r2SCAN meta-GGA gives AuCa2Pd2 (C2/c) an atomic volume of 21.3 Å³ per atom.
r2SCAN meta-GGA gives TlCm3O6 (Cmc2_1) an atomic volume of 15.4 Å³ per atom.
r2SCAN+rVV10 predicts that Cl6Li2Se (R-3) has an atomic volume of 21.6 Å³ per atom.
r2SCAN meta-GGA gives Ni4Sc2Si4Y (Immm) an atomic volume of 14.6 Å³ per atom.
r2SCAN meta-GGA gives AsHfSbZr (P-6m2) an atomic volume of 22.0 Å³ per atom.
r2SCAN meta-GGA predicts that Rb2K4Zn2O5 (C2/m) has an atomic volume of 20.3 Å³ per atom.
r2SCAN meta-GGA predicts that Cu7Pt (Fm-3m) has an atomic volume of 12.0 Å³ per atom.
r2SCAN+rVV10 gives Cs2(C6HO4Cl2)2(C6H2O4Cl2)·6H2O (P-1) an atomic volume of 11.7 Å³ per atom.
r2SCAN+rVV10 predicts that Rb2PbRhCl8 (P-1) has an atomic volume of 30.6 Å³ per atom.
r2SCAN meta-GGA gives AgGaScY (F-43m) an atomic volume of 21.4 Å³ per atom.
r2SCAN meta-GGA gives Ni5Si (P-62m) an atomic volume of 10.4 Å³ per atom.
r2SCAN meta-GGA gives CoNaNp2O8 (Cmmm) an atomic volume of 12.7 Å³ per atom.
r2SCAN meta-GGA predicts that Cr2IrRh9 (P4/mmm) has an atomic volume of 13.7 Å³ per atom.
r2SCAN meta-GGA gives Co3H8N22 (P2_1/c) an atomic volume of 10.8 Å³ per atom. Experimentally, it has a volume of 11.05 Å³/atom (293 K, diffraction).
r2SCAN meta-GGA gives Ca2GaN (P2_1/m) an atomic volume of 22.0 Å³ per atom.
r2SCAN meta-GGA gives Cr2ZnC (P63/mmc) an atomic volume of 11.3 Å³ per atom.